First-principles data

Crystal, Space group, Method, Remark, Energy of formation [eV/atom], experiment
hausmannite (Mn₃O₄), -, r²SCAN, -, -2.1, formation enthalpy = -1386.6 kJ/mol (298 K)
NdAlGe, "I4₁md, No. 109", r²SCANh, -, -0.8, -
NaGe3P3, Pmc21, PBE+D3, -, -0.2, -
AlOCl, "Pmmn, No. 59", B3LYP, it relaxed far from the starting structure, -2.6, "formation enthalpy = -794.8 kJ/mol (powder, 298 K, solution calorimetry)"
tetragonal CsAuCl₃ perovskite, -, SCAN, -, -1.3, -
Ba₂Cu₃O₄Cl₂, "I4/mmm, No. 139", r²SCAN, -, -1.8, -
CsCl-type ScAg, -, optB88-vdW, -, -0.3, formation enthalpy = -52.5 kJ/mol
Ba₄Ag₃Ge₂₀, "Pm3̄n, No. 223", PBEsol, -, -0.3, -
B2 ScIr, "Pm3̄m, No. 221", r²SCAN+D4, -, -1.1, "formation enthalpy = -180 kJ/mol (give or take 0.031, by direct synthesis calorimetry)"
Ca₃Fe₂Si₃O₁₂, "Ia3̄d, No. 230", r²SCANh, -, -2.9, "formation enthalpy = -5761.6 kJ/mol (andradite, 298 K)"
Cu3SbSe3, Pnma, PBEsol, -, -0.1, "formation enthalpy = -0.2428 eV/atom (298 K, EMF)"
C15 HoPt₂, -, B3LYP, -, -1.3, -
InPS₄, "I4̄, No. 82", PBEsol, -, -0.4, -
KInSe₂, "C2/c, No. 15", vdW-DF3-opt2, it relaxed far from the starting structure, -0.9, -
antifluorite Li2Te, Fm-3m, "r²SCAN+rVV10, corrected for spin-orbit coupling", -, -1.2, formation enthalpy = -355.64 kJ/mol (298.15 K)
orthoferrite TbFeO₃, -, revPBE, -, -2.3, formation enthalpy = -1384 kJ/mol (compiled experimental thermochemistry)